rhombohedral Ga₅PAs₃Sb in R3m, #160
functional: PBEsol
atomic volume: 23 A^3/atom

monoclinic MoWSSe₃ in P2/m, #10
functional: r2SCAN+D3(BJ)
E_form: -0.8 eV atom⁻¹

monoclinic Yb₂OS₂ in P2₁/c, #14, (010) face, 10.0 Å thick layer
functional: HSE06
remark: 4f levels left out
computed direct gap E_g,dir: 3.376 eV

triclinic Y₆As₂SbBi₃ in P-1, #2, calcium replacing yttrium (next to 3 As and 3 Bi), substituted fraction x = 1/18
functional: HISS
mean density of states in a window of roughly ±0.4 eV centred on E_F: 0.121 states/eV per atom

triclinic VSb₂Se₄ in P-1, #2, tungsten replacing vanadium (site 1 of 2), substituted fraction x = 1/4
functional: r2SCAN+rVV10
remark: doubtful: it includes the strain energy of another functional's geometry
substitution energy: 3.5 eV

MnFe2PtNi12 in I4/mmm, neutral Pt-on-Fe antisite, 32-atom cell, from the pure elements
functional: MACE-MPA-0 (machine-learned potential)
formation energy: 0.3 eV

orthorhombic cobalt germanide (CoGe) in Pnma, #62, (100) face, 10.7 Å thick layer
functional: r2SCAN
spin polarisation near the Fermi level: -31.18 %
highest spin moment of any atom: 1.686 μB

trigonal VMo₃SeTe₇ in P3m1, #156, arsenic replacing tellurium (site 6 of 7), substituted fraction x = 1/21
functional: rVV10
substitution energy: 0.6 eV

corundum-type In₂S₃, germanium replacing sulfur, substituted fraction x = 1/18
functional: HSE06
computed largest gap near E_F: 0.201 eV
experiment: undoped In2S3 (beta, tetragonal, I41/amd): band gap = 2.0 eV (single crystal, optical absorption)

cubic radium yttrium osmium oxide (Ra₂YOsO₆) in Fm-3m, #225, selenium replacing oxygen, substituted fraction x = 1/18
functional: r2SCAN
remark: not the ground state
substitution energy: 4.8 eV

orthorhombic ScPd₄ZnGa₂ intermetallic in Immm, #71
functional: PBEsol
computed energy band gap: 0.0 eV

tetragonal Ca₂Mg₃La intermetallic in P4/mmm, #123
functional: r2SCAN+SOC
atomic volume: 31 A^3/atom

cubic Mo₇Ni intermetallic in Im-3m, #229
functional: HSE06
mean density of states in a window of roughly ±0.4 eV centred on E_F: 0.560 states/eV per atom

rhombohedral platinum gallium silicide (Pt₆Ga₈Si) in R-3, #148, neutral gallium vacancy (6-fold site), 30-atom supercell, referenced to the pure elements
functional: r2SCAN
remark: doubtful
formation energy: 0.7 eV

orthorhombic CdPb₂SeTe₂ in Imm2, #44, (010) face, 6.2 Å thick layer
functional: LDA
electron affinity (EA): 4.3 eV

tetragonal Pt₆PdAl intermetallic in P4/mmm, #123, neutral antisite platinum on the aluminum sublattice, 32-atom supercell, referenced to the pure elements
functional: LDA
remark: doubtful: it includes the strain energy of another functional's geometry
formation energy: 2.7 eV

HfRhNi2 in P4/mmm, Co substituting for Rh, 1 in 8
functional: PBEsol
mean density of states in a window of roughly ±0.4 eV centred on E_F: 0.849 states/eV per atom
spin polarisation near the Fermi level: -14.67 %
cell spin magnetic moment: 2.791 μB
highest spin moment of any atom: 0.678 μB

BaCo2B2 in I4/mmm, neutral B vacancy, 25-atom cell
functional: r2SCAN
mean radial displacement of the defect's first coordination shell (positive outward): 0.021 Å
largest displacement of a host atom: 0.033 Å

tetragonal TlHF₂ in I4/mcm, #140, (100) face, 11.7 Å thick layer
functional: LDA
remark: doubtful: it includes the strain energy of another functional's geometry
surface formation energy: 0.2 J/m^2

monoclinic lead zirconium oxide (PbZrO₃) in P2₁/c, #14, (010) face, 11.1 Å thick layer
functional: PBEsol
computed energy band gap: 2.8 eV

orthorhombic aluminum niobium oxide (AlNbO₄) in P2₁2₁2, #18, (010) face, 4.9 Å thick layer
functional: PBEsol
electron affinity (EA): 4.0 eV

trigonal MnFeCoNi intermetallic in P3m1, #156, (11-20) face, 3.7 Å thick layer
functional: r2SCAN
surface formation energy: 1.9 J/m^2

monoclinic lanthanum nickel ruthenium oxide (La₂NiRuO₆) in P2₁/c, #14
functional: r2SCAN
a: 5.537 Å
unit cell dimension b: 5.617 Å
c lattice constant: 9.609 Å
experiment: a = 5.564, b = 5.596 Å (powder XRD, on the paper's own axes)

tetragonal Nb₄Mn₅Al intermetallic in P4/mmm, #123, (110) face, 4.3 Å thick layer
functional: PBEsol
computed energy band gap: 0.0 eV